| compound | symmetry | system | method | volume [Å³ per atom] | experiment |
|---|---|---|---|---|---|
| Ge2TiZr | R-3m, No. 166 | - | PET-OMAD-S (machine-learned potential) | 18 | - |
| beta-F2Pb | - | at 15 GPa | PET-OMAD-S (machine-learned potential) | 15 | F2Pb (Fm-3m) at ambient pressure: volume = 17.46 Å³/atom (diffraction) |